Simulation summary

At the PET-OMAD-S (machine-learned potential) level, SnTi2Ca2SiO10 [No. 5] (+1.5% biaxial strain in the (010) plane) shows a cell volume per atom of 12.5 Å3/atom.

According to WC, the zinc gallium selenide ZnGa2Se4 [No. 111] has a calculated direct gap Eg,dir of 1.205 eV. Experimentally, ZnGa2Se4 (defective stannite, I-42m) has a band gap of 2.44 eV (single crystal, 0 K, temperature-dependent optical absorption).

At the SevenNet-0 (machine-learned potential) level, intermetallic CdLa3Y2 [No. 123] shows a B0 of 35 GPa.

At the r²SCAN level, the tungsten carbide WC2 [No. 166] (on the lattice of WB2) shows a mean nearest-neighbour (NN) spacing of 2.018 Å and a ⟨d⟩ from the C site to its 3 NNs of 1.982 Å.

According to HSE, ScBiO3 [Cc] has a calculated direct gap Eg,dir of 3.925 eV.

At the HSE level, the silver indium aluminum fluoride AgIn2AlF6 [No. 225] shows a crystallographic density Dx of 5.024 g/cm³, a mean nearest-neighbour (NN) spacing of 2.131 Å, an a of 8.584 Å and an average nearest-neighbor distance around In (CN = 12) of 3.053 Å.

According to DFT-LDA, the titanium niobium tin arsenide TiNbSn2As2 [No. 99] has an average DOS within approximately ±0.2 eV of the Fermi level of 0.328 states/eV per atom.

According to r²SCAN, the titanium sulfide Ti2S [No. 194] has a crystallographic density Dx of 4.405 g/cm³, a mean nearest-neighbour (NN) spacing of 2.467 Å, an a of 3.203 Å, a length of lattice vector c of 10.84 Å and a ⟨d⟩ from the S site to its 6 NNs of 2.467 Å. Experimentally, Ti2S (Pnnm) has a density of 4.8 g/cm³.

At the PET-OMat-S+D3(BJ) (machine-learned potential) level, the indium gallium selenide InGaSe2 [No. 156] shows a cell volume per atom of 26.8 Å3/atom.

At the HSE level, the sodium potassium hydride NaKH2 [No. 160] shows a calculated band gap Eg of 3.82 eV.

According to HSE, SrCsCO3F [No. 187] (+0.75% biaxial strain in the (11-20) plane) has a calculated direct gap Eg,dir of 6.027 eV.

At the BEEF-vdW level, SnHgAg2S2Se2 [No. 42] shows a cell volume per atom of 28.1 Å3/atom.

According to GGA-PBEsol, intermetallic LaZn2GaAl [No. 44] has a cell volume per atom of 19.1 Å3/atom.

According to r²SCAN, intermetallic LaCuIn [No. 194] (remark: doubtful: it relaxed to a cell whose proportions differ from the given one's by over 8%) has a cell volume per atom of 24.8 Å3/atom.

At the HSE level, the cesium rubidium telluride Cs3RbTe2 [No. 115] shows a softest optical mode frequency at q = 0 (negative if unstable) of 36.24 1/cm.

At the HISS level, the indium lead antimonide InPbSb2 [No. 166] shows a softest optical mode frequency at q = 0 (negative if unstable) of 64.94 1/cm.

According to DFT-LDA, the titanium gold nitride Ti3AuN [No. 221] (+3% biaxial strain in the (001) plane) has a total magnetic moment per atom of 0.00 μ_B/atom.

According to r²SCAN+D3(BJ), MoTiSSe3 [No. 156] (+1.6% biaxial strain in the (0001) plane, other dimensions held) has a mean nearest-neighbour (NN) spacing of 2.512 Å, a shortest bond length from Se to its first coordination sphere of 2.548 Å and a longest Se bond length in the first coordination shell of 2.578 Å.

According to r²SCAN+D4, TeS2 [No. 5] (+2.4% biaxial strain in the (100) plane) has a calculated direct gap Eg,dir of 1.423 eV.

At the r²SCAN+D3(BJ)-ATM level, RbCa2O6At [R-3] (on the lattice of RbSr2O6At) shows a low-frequency dielectric constant of 9.8.

At the HSE level, intermetallic Co2FeZn [No. 123] (remark: doubtful: it relaxed to a cell whose proportions differ from the given one's by over 8%) shows a C13 of 109.7 GPa, a C33 of 204.5 GPa, a C44 of 123.5 GPa, a maximum atom-resolved spin moment of 3.416 Bohr magnetons, a Hill-averaged Poisson ratio of 0.306 and an isotropic aggregate VP of 5.057 km s⁻¹.

At the AM05 level, SrMgAu2 [P4/mmm] (remark: doubtful) shows a Fermi velocity averaged over the Fermi surface of 7.021 10⁵ m/s.

According to DFT-LDA, ZnBeGe2As4 [No. 121] (on the lattice of BeZnSn2As4) has a calculated band gap Eg of 0.00 eV.

According to r²SCAN, Ti6N [P-31m] (+1.5% biaxial strain in the (0001) plane) (remark: without LO-TO splitting) has a maximum zone-center phonon frequency (no LO-TO splitting) of 544 1/cm.